DFT (LDA) predicts that HfTi4S3Se7 (P3m1) has a mean density of states in a window of roughly ±0.4 eV centred on E<sub>F</sub> of 0.292 states/eV per atom. DFT (PBEsol) predicts that cubic ordered NaBr<sub>0.75</sub>Cl<sub>0.25</sub> (Pm-3m) (under an applied pressure of 2 GPa) has a theoretical E<sub>gap</sub> of 4.49 eV. PET-MAD-S 1.6 (machine-learned potential) predicts that WMo2 (P-3m1) (-0.5% biaxial strain in the (0001) plane) has a strain-induced change in total energy of 0.927 meV atom⁻¹ and an average in-plane stress (tensile positive) of -1.869 GPa. DFT (PBEsol) predicts that monoclinic VGaY<sub>2</sub>O<sub>7</sub> (Cm) (uniaxial [010] strain of -1.5%) has a longest V bond length in the first coordination shell of 1.741 Å and a mean ε<sub>trans</sub> of 0.548 %. DFT (PBE) gives orthorhombic Al<sub>2</sub>InP<sub>3</sub> (Pmm2) (uniaxial [010] strain of +1%) a strain-induced change in total energy of 0.758 meV atom⁻¹ and a stress along the uniaxial loading direction (positive for tension) of 1.085 GPa. DFT (PBEsol) gives PbGe (F-43m) an average volume per atom of 32.0 A^3/atom. DFT (LDA) predicts that rhombohedral barium titanate (under +1.5% shear between [0001] and [11-20]) has a theoretical E<sub>gap</sub> of 2.46 eV. When BaTiO3 (P4mm) is measured, the band gap is 3.2 eV (undoped). DFT (PBE) gives trigonal ScYLa<sub>2</sub>O<sub>6</sub> (P3m1) a theoretical direct gap E<sub>g</sub>,dir of 3.628 eV. SevenNet-l3i5 (machine-learned potential) gives Ce₂AuO₄ (I4/mmm, tetragonal) a c<sub>44</sub> of 4.09 GPa. DFT (PBEsol) gives rhombohedral yttrium orthoaluminate (R-3c) a m<sub>e</sub>* of 1.00 m0. DFT (LDA) gives tetragonal MnCoFe<sub>2</sub> (P4/mmm) a net magnetic moment μ of 1.69 μB/atom. DFT (PBE) gives rhombohedral Cd<sub>7</sub>S<sub>6</sub>Se (R3m) a theoretical direct gap E<sub>g</sub>,dir of 0.671 eV. DFT (PBE) gives an atomically thin sheet of Sc<sub>2</sub>SeTe<sub>2</sub> an electron affinity χ of 4.91 eV. RPBE predicts that tetragonal Al<sub>2</sub>CoRh (P4/mmm) (uniaxial [100] strain of +0.75%) has a theoretical E<sub>gap</sub> of 0.00 eV. DFT (PBE) predicts that tetragonal Ni<sub>2</sub>W<sub>3</sub> (P4/mmm) has an average volume per atom of 14.0 A^3/atom. revTPSS predicts that face-centered cubic platinum has a c<sub>44</sub> of 75.35 GPa. As measured, it has a C44 of 76 GPa (fcc). DFT (PBEsol) predicts that orthorhombic Co<sub>2</sub>MoVSi<sub>2</sub> (Pmn2<sub>1</sub>) ((001)-plane biaxial strain: +1.5%, cell clamped out of plane) has a mean density of states in a window of roughly ±0.4 eV centred on E<sub>F</sub> of 0.774 states/eV per atom and an average in-plane stress (tensile positive) of 7.815 GPa. WC predicts that rhombohedral ordered In<sub>0.5</sub>Ga<sub>0.5</sub>AlSe<sub>3</sub> (R3) (uniaxial [11-20] strain of +1%) has a strain-induced change in total energy of 0.554 meV atom⁻¹ and a stress along the uniaxial loading direction (positive for tension) of 0.875 GPa. DFT (PBEsol) predicts that tetragonal ordered Hf<sub>0.5</sub>Zr<sub>0.5</sub>C (P4/mmm) (uniaxial [001] strain of -2.4%) has an a of 3.294 Å, a c-axis lattice parameter of 4.527 Å, a D<sub>calc</sub> of 9.930 g/cm³, an average nearest-neighbor distance of 2.264 Å, a minimum distance from Zr to its nearest neighbors of 2.264 Å and a longest Zr bond length in the first coordination shell of 2.329 Å. DFT (PBE) predicts that monoclinic ordered Sc<sub>0.5</sub>In<sub>0.25</sub>Al<sub>0.25</sub>N (P2/m) (uniaxial [001] strain of +1.5%) has an average volume per atom of 11.3 A^3/atom. r²SCAN+rVV10 predicts that WMo3O12 (Pm) (+2.4% biaxial strain in the (001) plane) has a strain-induced change in total energy of 10.45 meV atom⁻¹ and an average in-plane stress (tensile positive) of 5.367 GPa. DFT (r2SCAN) gives tetragonal GaZn<sub>2</sub>CuS<sub>4</sub> (I-42m) (uniaxial [001] strain of +2%) a theoretical direct gap E<sub>g</sub>,dir of 1.741 eV. DFT (PBEsol) gives trigonal AlB<sub>2</sub>P<sub>2</sub>Sb (P3m1) (remark: doubtful: the gap is so narrow that the bands may be inverted) a m<sub>e</sub>* of 0.34 m0. DFT (PBE) gives Al2CTe (R3m) (+4.5% shear strain between [1-100] and [0001]) a theoretical E<sub>gap</sub> of 0.00 eV. PET-OMAD-S (machine-learned potential) gives rhombohedral AuSbTeSe (R3m) an average volume per atom of 24.2 A^3/atom. PET-OMat-S (machine-learned potential) predicts that MoP (P-6m2) has a c<sub>44</sub> of 175.9 GPa. WC predicts that NaCl-type gallium nitride has a Poisson's ratio ν<sub>H</sub> in the Hill approximation of 0.228, a longitudinal acoustic velocity (polycrystalline average) of 7.669 km/s, a shear sound speed (polycrystalline) of 4.552 km/s and a Debye temperature from elastic constants of 709.3 K. Measurements on GaN (P63mc) find a Poisson's ratio of 0.23 (biaxial strain, survey of literature data, x-ray lattice strain), a longitudinal speed of sound of 7.8 km/s (from the single-crystal elastic constants) and a transverse speed of sound of 4.44 km/s (from the single-crystal elastic constants). Measurements on GaN (wurtzite, P63mc) find a Debye temperature of 600 K. PET-OMAD-S (machine-learned potential) gives rhombohedral Si<sub>5</sub>C<sub>3</sub>Ge<sub>2</sub> (R3m) a c<sub>44</sub> of 63.40 GPa. DFT (r2SCAN) predicts that tetragonal MoGa<sub>2</sub>O<sub>6</sub> (P4<sub>2</sub>/mnm) has a formation energy per atom of -2.01 eV/atom. LDA (VWN) gives CdCl2-type cobalt chloride (uniaxial [11-20] strain of +0.8%) a largest atomic spin magnetic moment of 2.484 Bohr magnetons. Measurements on unstrained CoCl2 (rhombohedral, R-3m) find an ordered moment of 3.1 μB (for Co, neutron diffraction). DFT (r2SCAN) gives monoclinic yttrium niobate (P2<sub>1</sub>/c) (+1.2% (001) biaxial strain) an a of 5.906 Å, a unit cell dimension b of 5.030 Å, a c-axis lattice parameter of 5.744 Å, a D<sub>calc</sub> of 5.114 g/cm³, an average nearest-neighbor distance of 2.016 Å and a minimum distance from Y to its nearest neighbors of 2.232 Å. In experiments on unstrained YNbO4 (β-fergusonite, C2/c), the density is 5.57 g/cm³ (calculated from cell). TPSS gives Fe2PdNi9 (Cmmm) (remark: doubtful: it includes the strain energy of another functional's geometry) a formation energy per atom of -0.04 eV/atom.